Computed values

* Al2GaYN4 (space group Cm, #8): MACE-MPA-0 (machine-learned potential) volume 12.8 Å³/atom
* 4H-Cu (space group P63/mmc), +1% uniaxial strain along [11-20]: LDA lattice constant a 2.485 Å, lattice constant c 8.109 Å, density 9.660 g/cm³, mean distance to the nearest neighbour 2.484 Å, shortest distance from Cu to its first shell of neighbours 2.484 Å, longest distance from Cu to its first shell of neighbours 2.514 Å; vs experiment: unstrained Cu (fcc, Fm-3m): density = 8.93 g/cm³
* Sn2Si3GeSb8 (space group Pm): PBEsol volume 30.2 Å³/atom
* TaTi3Si3Ge (space group Pmm2), +2.4% biaxial strain in the (001) plane: PBEsol density of states within about 0.2 eV of the Fermi level 0.615 states/eV per atom, energy relative to the unstrained cell 7.778 meV/atom, mean in-plane stress, positive in tension 3.505 GPa
* KB12Si (space group P4/mmm, #123): SevenNet-l3i5 (machine-learned potential) energy of formation 0.18 eV/atom
* NbTaO5 (space group Pm, #6), -1% axial strain in the [001] direction: MACE-MPA-0 (machine-learned potential) volume 14.3 Å³/atom
* FeMnAs (space group P-62m, #189): PET-OMat-S (machine-learned potential) volume 13.1 Å³/atom; vs experiment: volume = 13.38 Å³/atom (diffraction)
* VTiGeSi3 (space group C2, #5): revTPSS (remark: doubtful: it includes the strain energy of another functional's geometry) energy of formation -0.59 eV/atom
* Li2BiCl5 (space group I4/m): SevenNet-l3i5+D3(BJ) (machine-learned potential) (remark: without LO-TO splitting) top optical phonon 488 cm-1
* Ag3CuI4 (space group P-43m), +2.4% biaxial strain in the (110) plane, other dimensions held: GFN1-xTB (tight binding) mean electron mass 0.34 m_e
* BiAuCl4 (space group Cmmm, #65), at 6 GPa: GW (G0W0 from PBE) computed smallest direct gap 1.918 eV
* Hf4S5SeTe2 (space group P3m1, #156): rev-vdW-DF2 density 6.950 g/cm³, mean distance to the nearest neighbour 2.625 Å, lattice constant a 3.599 Å, lattice constant c 25.73 Å, mean distance from the Hf site to its 6 nearest neighbours 2.665 Å
* CdSbSnBr (space group Pmmn), -0.75% uniaxial strain along [010]: PBEsol density of states within about 0.2 eV of the Fermi level 0.274 states/eV per atom, energy relative to the unstrained cell 0.123 meV/atom, uniaxial stress, positive in tension -0.172 GPa
* PbS (lead sulphide) (space group Cmcm, #63): rev-vdW-DF2 energy of formation -0.63 eV/atom; vs experiment: PbS (Fm-3m): formation enthalpy = -0.5203 eV/atom (298 K)
* Pb2ZrTiO6 (lead zirconate titanate 50/50) (space group P4mm, #99): PBE lowest optical phonon at the zone centre (negative if imaginary) 46.02 cm⁻¹, mean electronic relative permittivity 6.168, long-wavelength refractive index (mean over directions) 2.483, birefringence (extraordinary less ordinary index) -0.084; vs experiment: PbZr0.5Ti0.5O3 (alloy, P4mm): refractive index = 2.54 (film, ellipsometry at 633 nm); PbZr0.5Ti0.5O3 (perovskite, P4mm): electronic permittivity = 5.64 (film, spectroscopic ellipsometry)
* NbTiBaLiO6 (space group F-43m, #216): HSE06 computed smallest direct gap 3.050 eV
* Mo2S3Se (space group P3m1), -1% uniaxial strain along [1-100]: PBE+D3(BJ) lattice constant a 3.157 Å, lattice constant c 12.25 Å, density 5.730 g/cm³, mean distance to the nearest neighbour 2.414 Å, shortest distance from Mo to its first shell of neighbours 2.389 Å, longest distance from Mo to its first shell of neighbours 2.519 Å
* Ga2AlP3O12 (space group C2, #5), uniaxial strain ∥ [010]: +3%, transverse dimensions constant: PBE energy relative to the unstrained cell 1.768 meV/atom, uniaxial stress, positive in tension 1.808 GPa
* MgZn6O7 (space group C2/m): PBE0@PBE computed smallest direct gap 3.773 eV
* Ti4CrC5 (space group R-3m), -1% biaxial strain in the (0001) plane: LAK density of states within about 0.2 eV of the Fermi level 0.240 states/eV per atom, spin polarisation near the Fermi level 49.44 %, largest spin moment on one atom 2.052 μB
* PtNiGeSi (space group Pm), +2% biaxial strain in the (100) plane, other dimensions held: PET-OMat-S (machine-learned potential) energy relative to the unstrained cell 10.64 meV/atom, mean in-plane stress, positive in tension 5.593 GPa
* Sc3GaAl2N6 (space group Amm2): r2SCAN energy of formation -1.54 eV/atom
* Cd2SrPSb (space group P3m1, #156): PBE density of states within about 0.2 eV of the Fermi level 0.030 states/eV per atom
* ZnCdBr4, 2D slab: PBEsol ionization energy 7.03 eV